formula & symmetry & case & theory & remark & result & observed \\
\hline
K2HgTiSe4 & I-42m & - & PBEsol & - & Debye temperature Θ_D from the average sound velocity 182.8 K & - \\
SnO2 & Pbca & - & r2SCAN & - & mean atomic volume 12.7 Å^3/atom & SnO2 (P42/mnm): volume = 11.97 Å³/atom (diffraction) \\
Rb2CdSnTe4 & I-42m & - & r2SCAN & - & hole conductivity effective mass (directional harmonic mean) 0.761 m₀; Hill shear modulus 10.29 GPa; E_VRH 25.78 GPa; elastic tensor component C11 29.21 GPa; elastic tensor component C12 10.46 GPa & - \\
β-CuCNS & R3m & -1.6% uniaxial strain along [11-20] & MACE-MPA-0 (machine-learned potential) & - & mean atomic volume 17.8 Å^3/atom & unstrained CuCNS (Pbca): volume = 16.53 Å³/atom (diffraction) \\
AgCu & P4/mmm & -2% uniaxial strain along [100] & BEEF-vdW & doubtful & average v_F 11.58 10⁵ m/s & - \\
C2Cl4N3P & Cmcm & at 0.5 GPa & DD-RSH-CAM & - & calculated electronic band gap 7.14 eV & - \\
SrLiSeF & P4/nmm & - & PBEsol & - & ρ 4.295 g/cm3; average distance from each atom to its closest neighbor 2.507 Å; lattice constant a 4.071 Å; c lattice constant 8.982 Å; ⟨d⟩ from the Li site to its 4 NNs 2.549 Å & - \\
Ca6Y2O & Fm-3m & on the lattice of Ca6Sc2O & r2SCAN & - & density of electronic states g(E) within roughly 0.2 eV on either side of the Fermi level 1.278 states/eV per atom & - \\
VNi7 & Fm-3m & +1% biaxial strain in the (001) plane & PET-OMat-S (machine-learned potential) & - & mean atomic volume 11.0 Å^3/atom & - \\
Cr2Se3 & P-31c & +1% biaxial strain in the (0001) plane & r2SCAN & - & magnetization M 1.20 μB per atom & - \\
Ru3Pt2Ag & Cm & - & GAM & doubtful: it includes the strain energy of another functional's geometry & heat of formation 0.25 eV atom⁻¹ & - \\
C5H3BrN2Te2 & P1 & at 4 GPa & rVV10 & - & calculated electronic band gap 0.63 eV & - \\